Computed values

## perovskite YRuO3, (100) facet, 11.6 Å film
HSE results
conduction band minimum below the vacuum level: 3.58 eV

## Ta2W9Mo in P-3m1, (10-10) surface, 7.8 Å film
r²SCAN results
surface formation energy: 3.73 J/m2

## Cs2AgNbS4 in Fddd, (010) surface, 14.1 Å film
HSE results
conduction band minimum below the vacuum level: 2.47 eV

## trigonal IrNi2Sb6 in P-31m, (10-10) facet, 11.5 Å film
HSE results
remark: doubtful: it includes the strain energy of another functional's geometry
surface formation energy: 0.95 J/m2

## trigonal HfSnS2Te2 in P3m1, Bi atom occupying a Te lattice site (Bi_Te) (site 4 of 4), 1 in 12
r2SCAN+D3(BJ) results
energy of substitution: 1.76 eV

## tetragonal Pt2AgSe4 in I41/amd, Sb atom occupying a Pt lattice site (Sb_Pt), 1 in 8
r2SCAN+SOC results
remark: doubtful: it includes the strain energy of another functional's geometry
energy of substitution: 0.93 eV

## monoclinic BaAgCrTe3 in P21/m
HISS results
total magnetic moment per atom: 0.50 μB/atom

## orthorhombic Cr2B, (010) facet, 5.5 Å film
LDA results
computed electronic band gap: 0.00 eV
lab value: bulk Cr2B (Fddd): band gap = 0 eV (a metal, no gap)

## monoclinic MgIrO4 in P21/c
GGA-PBEsol results
V/N: 10.8 Å³/atom

## monoclinic Pd5Au2Zn2 in C2/m, (010) facet, 6.0 Å film
HSE results
computed electronic band gap: 0.00 eV

## RbAlSe2 in Ama2
GGA-PBEsol results
remark: doubtful
hole effective mass (harmonic mean over directions): 1.558 m0

## SrSc2In3 in P4/mmm, (101) surface, 10.4 Å film
r²SCAN results
mean nearest-neighbour distance: 3.069 Å
slab thickness between the outermost nuclei: 8.709 Å
shortest interatomic distance: 2.907 Å

## rhombohedral In2O3, Li atom occupying an In lattice site (Li_In), 1 in 12
GGA-PBEsol results
energy of substitution: 3.80 eV

## Sn3Ge2Si2 in P1, Al substituting for Si (next to 3 Ge and 1 Si), 1 in 8
PET-OMAD-S (machine-learned potential) results
energy of substitution: -0.14 eV

## tetragonal CeNi2Si2 in I4/mmm, neutral Ce antisite on the Ni site (Ce_Ni), 25-atom cell
HSE results
electronic density of states near the Fermi level (within about 0.4 eV): 0.529 states/eV per atom

## tetragonal Co2Pd2Ni in I4mm, (110) facet, 3.7 Å film
HSEsol results
computed electronic band gap: 0.00 eV